Calculated properties

PbPtF6 (10-10) (space group R-3m) (F-terminated, with 2 F and PbPt beneath, from the bulk band edges) was studied in DFT-r2SCAN, where its IP equals 8.54 eV.

The (110) surface of Sb2Se3 (space group Fdd2) (ending in SbSe over Se, from the bulk band edges) was studied in r2SCAN+rVV10, where its IP equals 4.55 eV. Experiment gives Sb2Se3 (orthorhombic, Pbnm setting, Pnma) an ionisation energy of 5.13 eV ((100) face, XPS valence band edge and secondary electron cut-off).

The (0001) surface of SrCaCu2As2 (space group P-3m1) (ending in half a plane of Sr over CuAs, from the bulk band edges) was studied in DFT-r2SCAN (remark: The ionisation energy lies outside the usual range, so it may be wrong), where its IP equals 1.76 eV.

chalcopyrite AgAlSe2 (110) (space group I-42d) (Se-terminated, with AgAl beneath, from the bulk band edges) was studied in DFT-r2SCAN, where its IP equals 5.98 eV.

Within DFT-HSE06, ordered Mg0.25Cd0.75Te (010) (space group Amm2) (terminated by half a layer of Cd2Te2, with MgCdTe2 beneath, from the bulk band edges) is found to have an IP of 6.01 eV.

Sr2ZrO4 (111) (space group Pbam) (terminated by 2 O, with SrO beneath, from the bulk band edges) was studied in DFT-HSE06, where its IP equals 5.27 eV.

K2S3 (010) (space group Cmc21) (K-terminated, with K and 2 S beneath, from the bulk band edges) was studied in DFT-HSE06, where its IP equals 3.68 eV.

Rb2HfF6 (0001) (space group P-3m1) (Rb-terminated, with 3 F beneath, from the bulk band edges) was studied in DFT-HSE06, where its IP equals 9.64 eV.

The (100) surface of Ge5Te4S (space group Imm2) (ending in Ge5Te4S over Ge5Te4S, from the bulk band edges) was studied in r2SCAN+rVV10, where its IP equals 4.48 eV.

Within r2SCAN+rVV10, Ge3Te2Se (10-10) (space group P3m1) (terminated by half a layer of GeTe, with GeSe beneath, from the bulk band edges) is found to have an IP of 4.71 eV.

Within DFT-HSE06, Sr2Mn2SnO8 (110) (space group C2/m) (O-terminated, with O and Sr beneath, from the bulk band edges) is found to have an IP of 6.17 eV.

Cs2NaCoF6 (100) (space group C2/m) (Cs-terminated, with F beneath, from the bulk band edges) was studied in r2SCAN+U, where its IP equals 6.29 eV.

Within DFT-r2SCAN, the (100) surface of Pr2SiO4(CN2) (space group P-1) (N-terminated, with Pr beneath, from the bulk band edges) (remark: 4f levels left out) is found to have an IP of 5.30 eV.

Within r2SCAN+rVV10, the (110) surface of SnGeO3 (space group P21/c) (ending in Sn over 2 O, from the bulk band edges) is found to have an IP of 5.05 eV.

V4Co5Sb5 (312) (space group I-4) (Co-terminated, with V4Co3Sb4 beneath, from the bulk band edges) was studied in DFT-r2SCAN, where its IP equals 4.79 eV.

Within DFT-r2SCAN, Li3TaO4 (010) (space group Pmn21) (terminated by 2 Li, with 2 O beneath, from the bulk band edges) is found to have an IP of 6.76 eV.

La3GaOS5 (101) (space group Pnma) (LaGaS2-terminated, with S beneath, from the bulk band edges) was studied in DFT-HSE06, where its IP equals 6.15 eV.

Within DFT-r2SCAN, AgCuHgGeS4 (101) (space group I-4) (terminated by half a layer of Hg, with S beneath, from the bulk band edges) is found to have an IP of 5.27 eV.

stibnite Sb2S3 (100) (space group Pnma) (S-terminated, with Sb beneath, from the bulk band edges) was studied in DFT-HSE06, where its IP equals 5.77 eV.

C4H6CdClN3O3S (10-2) (space group P-1) (terminated by H (out of O2H), with 2 O (out of O2H) and C beneath, from the bulk band edges) was studied in DFT-HSE06, where its IP equals 8.14 eV.

The (110) surface of rock-salt CaS (space group Fm-3m) (ending in CaS over CaS, from the bulk band edges) was studied in DFT-r2SCAN, where its IP equals 5.12 eV.

Within r2SCAN+rVV10, ordered ZnTe0.5Se0.5 (30-1) (space group Cm) (Zn-terminated, with Zn3Te2Se2 beneath, from the bulk band edges) is found to have an IP of 5.49 eV.

Within DFT-HSE06, AgMgNiF6 (001) (space group C2/c) (terminated by 3 F, with MgNi beneath, from the bulk band edges) is found to have an IP of 10.66 eV.

Within DFT-r2SCAN, Pr2TiO5 (110) (space group Pnma) (terminated by 2 O (out of 3 O), with O (out of 3 O) and Ti beneath, from the bulk band edges) (remark: 4f levels left out) is found to have an IP of 5.75 eV.